Formula & Symmetry & Method & Result & experiment \\
\hline
SbWAs3 & R-3c & PET-MAD-S 1.6 (machine-learned potential) & arithmetic mean of the Voigt and Reuss shear moduli 30.26 GPa; isotropic Young's modulus in the Voigt–Reuss–Hill (VRH) scheme 81.68 GPa; single-crystal elastic constant C11 180.3 GPa; single-crystal elastic constant C12 119.3 GPa; single-crystal elastic constant C13 77.45 GPa; single-crystal elastic constant C33 72.36 GPa & - \\
cubic perovskite calcium titanate & - & DFT (PBEsol) & arithmetic mean of the Voigt and Reuss shear moduli 110.8 GPa; isotropic Young's modulus in the Voigt–Reuss–Hill (VRH) scheme 278.1 GPa; single-crystal elastic constant C11 366.3 GPa; single-crystal elastic constant C12 100.8 GPa; single-crystal elastic constant C44 98.18 GPa & CaTiO3 (Pnma): shear modulus = 106 GPa (ultrasonic interferometry) \\
NaCl-type lithium hydride & - & DFT (PBE) & arithmetic mean of the Voigt and Reuss shear moduli 44.37 GPa; isotropic Young's modulus in the Voigt–Reuss–Hill (VRH) scheme 95.27 GPa; single-crystal elastic constant C11 84.77 GPa; single-crystal elastic constant C12 13.48 GPa; single-crystal elastic constant C44 51.36 GPa & shear modulus = 35.6 GPa (polycrystal, 298 K, 7Li isotope, ultrasound), Young's modulus = 76 GPa (polycrystal, 298 K, 7Li isotope, ultrasound), C11 = 63.6 GPa (single crystal, ultrasonic sound velocity), C12 = 15 GPa (single crystal, 298 K, natural Li isotopes, adiabatic), C44 = 47.2 GPa (0 K, adiabatic, 7Li isotope) \\
Hf$_2$Ti$_3$MoN$_6$ & Cm, #8 & SevenNet-0 (machine-learned potential) & arithmetic mean of the Voigt and Reuss shear moduli 86.56 GPa; isotropic Young's modulus in the Voigt–Reuss–Hill (VRH) scheme 233.6 GPa; Poisson's ratio ν$_H$ in the Hill approximation 0.349; aggregate compressional wave velocity V$_P$ 6.438 km s⁻¹; polycrystalline transverse sound velocity 3.096 km s⁻¹; Debye temperature from elastic constants 474.3 K & - \\